We ran PBE on K2AgCoF6 (space group Fm-3m) (+1% biaxial strain in the (001) plane) and found that its calculated electronic band gap is 0.0 eV.
When LiCuH2 (space group P4/mmm) is calculated with MACE-MPA-0 (machine-learned potential) (remark: without LO-TO splitting), the ω_max(Γ) is 1562 1/cm.
When AlGaP2 (space group R3m) (-4.5% biaxial strain in the (0001) plane) is calculated with GFN1-xTB (tight binding), the average volume per atom is 21 Å3/atom.
We ran HSE06@PBE on SrBaSb4O12 (space group P2/m) (+0.75% uniaxial strain along [100]) and found that its calculated Eg^dir is 4.656 eV.
When InScN2 (space group R-3m) (+2% biaxial strain in the (11-20) plane) is calculated with PBEsol, the length of lattice vector a is 3.289 angstrom, the length of lattice vector c is 15.86 angstrom, the D_calc is 6.393 g cm⁻³, the mean nearest-neighbor separation is 2.271 angstrom, the shortest center-to-vertex distance in the Sc coordination polyhedron is 2.251 angstrom and the maximum first-shell bond length around scandium is 2.285 angstrom.
When SrCu2O3 (space group Cmmm) is calculated with r²SCAN, the length of lattice vector a is 3.927 angstrom, the unit-cell parameter b is 11.48 angstrom, the length of lattice vector c is 3.512 angstrom, the D_calc is 5.512 g cm⁻³, the mean nearest-neighbor separation is 2.013 angstrom and the shortest center-to-vertex distance in the Sr coordination polyhedron is 2.629 angstrom. In experiments on it, a = 3.93 Å (290 K, powder X-ray diffraction, on the paper's own axes).
We ran PBEsol on AlKTe2 (space group I4/mcm) (-2% biaxial strain in the (001) plane) and found that its out-of-plane strain normal to (001) is 0.626 %.
When MoTaN2 (space group P-6m2) (at 6 GPa) is calculated with RPBE, the DOS near EF (about ±0.2 eV) is 0.393 states/eV per atom.